PET-MAD-S 1.6 (machine-learned potential) gives YPb2PS6 (space group Fm-3m, cubic) an atomic volume of 22.5 Å3/atom.
PBEsol gives TaNiH (space group Amm2) an atomic volume of 9.9 Å3/atom.
PBE gives CoNiSi2Ge2 (space group R-3m, rhombohedral) an atomic volume of 14.3 Å3/atom.
PET-OMat-S (machine-learned potential) predicts that WTiNb2O8 (space group Pm, monoclinic) ([001] axis strained uniaxially by -1%) has an atomic volume of 11.9 Å3/atom.
GFN1-xTB (tight binding) gives ordered W0.75Mo0.25Se2 (space group P-6m2, hexagonal) ([11-20] axis strained uniaxially by +3%) an atomic volume of 19.4 Å3/atom.
PBEsol predicts that Li6CdCl8 (space group Fm-3m, cubic) has an atomic volume of 18.2 Å3/atom.
MS2 predicts that SnHgSe2 (space group P-4m2, tetragonal) has an atomic volume of 33.2 Å3/atom.
r2SCAN gives Hf4CN2 (space group Cmme, orthorhombic) (at 10 gigapascals) an atomic volume of 12.9 Å3/atom.
rVV10 gives AgCdSb3 (space group I4mm, tetragonal) an atomic volume of 27.4 Å3/atom.
MACE-MPA-0 (machine-learned potential) predicts that In4P3As (space group Cm) (+0.5% biaxial strain in the (001) plane) has an atomic volume of 27.5 Å3/atom.
WC predicts that Ga3InN4 (space group P-43m) has an atomic volume of 12.4 Å3/atom.
SevenNet-0 (machine-learned potential) predicts that CoNiGeSi (space group Pmm2, orthorhombic) (-2% biaxial strain parallel to (100)) has an atomic volume of 12.1 Å3/atom.
PBEsol predicts that In (space group Im-3m) has an atomic volume of 25.7 Å3/atom. Experiment gives In (I4/mmm) a volume of 26.02 Å³/atom (diffraction).
PET-OMAD-S (machine-learned potential) predicts that trigonal Mg3Bi2 has an atomic volume of 27.6 Å3/atom.
LDA predicts that MgO (space group Fm-3m) (+1.5% biaxial strain in the (111) plane) has an atomic volume of 9.4 Å3/atom. Experiment gives unstrained MgO (Fm-3m) a volume of 9.34 Å³/atom (diffraction).
PBEsol predicts that ordered Mg0.5Hg0.5Se (space group R3m, rhombohedral) has an atomic volume of 28.2 Å3/atom.